DFT results

Task: estimate the PBEsol result for Sr2IrH5 [No. 107].
Answer: bulk modulus 46 GPa

Q: What does PET-MAD-S 1.6 (machine-learned potential) give for Fr2PbCl4 [I4/mmm]?
A: The bulk modulus is 20 GPa.

Task: estimate the PBEsol result for Cs2AuCl [No. 160].
Answer: bulk modulus 12 GPa

Q: What does PBEsol give for In4PAsSb2 [No. 82]?
A: The bulk modulus is 51 GPa.

Task: estimate the HSE06+D3(BJ) result for TaNbF8 [No. 65].
Answer: bulk modulus 44 GPa

Task: estimate the PBEsol result for KGeP [No. 160].
Answer: bulk modulus 39 GPa

Task: estimate the PET-OMAD-S (machine-learned potential) result for AgIn3As2Te2 [P-4m2].
Answer: bulk modulus 47 GPa

Task: estimate the MACE-MPA-0 (machine-learned potential) result for BaPtBiO6 [No. 149].
Answer: bulk modulus 73 GPa

Task: estimate the MACE-MPA-0 (machine-learned potential) result for Y4BiP2Se [No. 10].
Answer: bulk modulus 75 GPa

Task: estimate the PBEsol result for BaPdP [P63/mmc].
Answer: bulk modulus 76 GPa

Task: estimate the PET-OMAD-S (machine-learned potential) result for Ti4GaC2As [P-6m2].
Answer: bulk modulus 148 GPa

Q: What does PBEsol give for ScSi2NbO8 [No. 82]?
A: The bulk modulus is 234 GPa.

Q: What does PET-OMat-S (machine-learned potential) give for MgY3N [No. 47]?
A: The bulk modulus is 56 GPa.

Task: estimate the WC result for Sr2AsBr [No. 166].
Answer: bulk modulus 33 GPa

Task: estimate the PBEsol result for PtRh2Cu [No. 65].
Answer: bulk modulus 258 GPa

Experimentally, AgInSe2 (chalcopyrite, I-42d) has a bulk modulus of 42 GPa.
Q: What does MACE-MPA-0 (machine-learned potential) give for AgInSe2 [No. 156]?
A: The bulk modulus is 41 GPa.

Task: estimate the rVV10 result for ZrTiBr8 [No. 3].
Answer: bulk modulus 16 GPa

Task: estimate the PET-OMat-S (machine-learned potential) result for PbSiGe2 [No. 25].
Answer: bulk modulus 48 GPa

Measurements on YSe (Fm-3m) find a bulk modulus of 82 GPa (powder, high-pressure energy-dispersive XRD).
Task: estimate the PBEsol result for NaCl-type YSe.
Answer: bulk modulus 87 GPa

Q: What does PBEsol give for HfAuCuIn [F-43m]?
A: The bulk modulus is 143 GPa.

Q: What does PBEsol give for La2ZnCu3 [No. 25]?
A: The bulk modulus is 70 GPa.

Q: What does PET-OMat-S (machine-learned potential) give for Mg2HgZnSe4 [No. 156]?
A: The bulk modulus is 46 GPa.

Task: estimate the PBEsol result for BaBiSbO6 [P312].
Answer: bulk modulus 83 GPa

Task: estimate the PBEsol result for ZnGa2STe2Se [No. 1].
Answer: bulk modulus 40 GPa

Q: What does PBEsol give for Zr2TiPt3GeSi2 [Imm2]?
A: The bulk modulus is 167 GPa.

Task: estimate the HSE06 result for Sc3AlO [No. 194].
Answer: bulk modulus 98 GPa

Task: estimate the GFN1-xTB (tight binding) result for Ge4SnC3 [No. 156].
Answer: bulk modulus 108 GPa

Task: estimate the PBEsol result for RuPt5 [No. 65].
Answer: bulk modulus 297 GPa

Task: estimate the PBEsol result for Fe8Al [No. 139].
Answer: bulk modulus 211 GPa

Task: estimate the PET-OMat-S (machine-learned potential) result for SrCuBiTe3 [No. 11].
Answer: bulk modulus 31 GPa

Task: estimate the PBEsol result for Ag4TeSe [P21].
Answer: bulk modulus 67 GPa

Task: estimate the PET-OMat-S+D3(BJ) (machine-learned potential) result for Be2CdHgSe4 [No. 82].
Answer: bulk modulus 63 GPa